K2Na4Hg2O5 (I4/mmm)
functional: r2SCAN
theoretical minimum direct energy gap: 2.33 eV

Na2GeTeO6 (R3, no. 146)
functional: HSE06
theoretical minimum direct energy gap: 5.08 eV

CuBe2AlTe4 (P-42m, no. 111)
functional: HSE06
theoretical minimum direct energy gap: 1.99 eV

rutile TiO2
functional: HSE06
theoretical minimum direct energy gap: 3.38 eV
lab value: smallest direct gap 3.2 eV (rutile)

TlCdCl3 (Pnma, no. 62)
functional: HSE06
theoretical minimum direct energy gap: 4.30 eV

NdCuOSe (P4/nmm, no. 129)
functional: HSE06
remark: 4f levels left out
theoretical minimum direct energy gap: 2.54 eV

SrMgSi2O6 (P-1)
functional: r2SCAN
theoretical minimum direct energy gap: 5.72 eV

BeGa2I4 (P21, no. 4)
functional: HSE06
theoretical minimum direct energy gap: 2.97 eV

BaAu2SnS4 (I222, no. 23)
functional: HSE06
theoretical minimum direct energy gap: 1.85 eV

RbLiO (P4/nmm, no. 129)
functional: HSE06
theoretical minimum direct energy gap: 3.30 eV

ZnCrO4 (Cmcm)
functional: r2SCAN
theoretical minimum direct energy gap: 2.24 eV

CsBePO4 (P63mc, no. 186)
functional: HSE06
theoretical minimum direct energy gap: 7.36 eV

NiHf2S6 (P-3m1, no. 164)
functional: HSE06
theoretical minimum direct energy gap: 0.80 eV

NdYTe3 (Cmcm, no. 63)
functional: r2SCAN
remark: 4f levels left out
theoretical minimum direct energy gap: 0.72 eV

CaSiF6 (R-3, no. 148)
functional: HSE06+D3
theoretical minimum direct energy gap: 10.30 eV
volumetric mass density: 2.86 g/cm3
E_compound − E_competing phases: -67 meV per atom
lab value: CaSiF6 (phase not stated): density 2.662 g/cm³ (290.7 K)

KGaF4 (P4/mmm)
functional: r2SCAN
theoretical minimum direct energy gap: 6.91 eV

VO(PO4) (P4/nmm, no. 129)
functional: r2SCAN
theoretical minimum direct energy gap: 2.00 eV

RbSnTeCl (Pmm2)
functional: HSE06
theoretical minimum direct energy gap: 1.02 eV
volumetric mass density: 4.29 g/cm3
E_compound − E_competing phases: 45 meV per atom

KLuS2 (R-3m)
functional: HSE06
theoretical minimum direct energy gap: 4.21 eV

Cu3TaTe2Se2 (Cmm2, no. 35)
functional: HSE06+D3
theoretical minimum direct energy gap: 2.32 eV
volumetric mass density: 7.06 g/cm3
E_compound − E_competing phases: 32 meV per atom

Cs2ZnI4 (P21/m, no. 11)
functional: HSE06
theoretical minimum direct energy gap: 4.18 eV

ordered Cd0.5Zn0.5S (I-42d, no. 122)
functional: HSE06
theoretical minimum direct energy gap: 2.64 eV

LiMgInF6 (P321)
functional: r2SCAN+rVV10
theoretical minimum direct energy gap: 6.27 eV

BaHfN2 (P4/nmm, no. 129)
functional: HSE06
theoretical minimum direct energy gap: 2.28 eV
lab value: smallest direct gap 2.18 eV (298 K, diffuse reflectance)

LaOBr (P4/nmm, no. 129)
functional: HSE06
theoretical minimum direct energy gap: 5.23 eV
lab value: optical gap 5.35 eV (powder, diffuse reflectance edge)

Cu3TaTe4 (P-43m)
functional: HSE06
theoretical minimum direct energy gap: 2.28 eV

TlBiF8 (Cmmm)
functional: HSE06
theoretical minimum direct energy gap: 3.81 eV

K3AlO3 (C2/m, no. 12)
functional: HSE06
theoretical minimum direct energy gap: 4.62 eV

half-Heusler HfPtGe
functional: HSE06
theoretical minimum direct energy gap: 2.07 eV

In6WO12 (R-3)
functional: HSE06
theoretical minimum direct energy gap: 3.72 eV

Cd2SiO4 (Fddd)
functional: r2SCAN
theoretical minimum direct energy gap: 2.29 eV

Ba3In2O5Cl2 (I4/mmm, no. 139)
functional: HSE06
theoretical minimum direct energy gap: 3.85 eV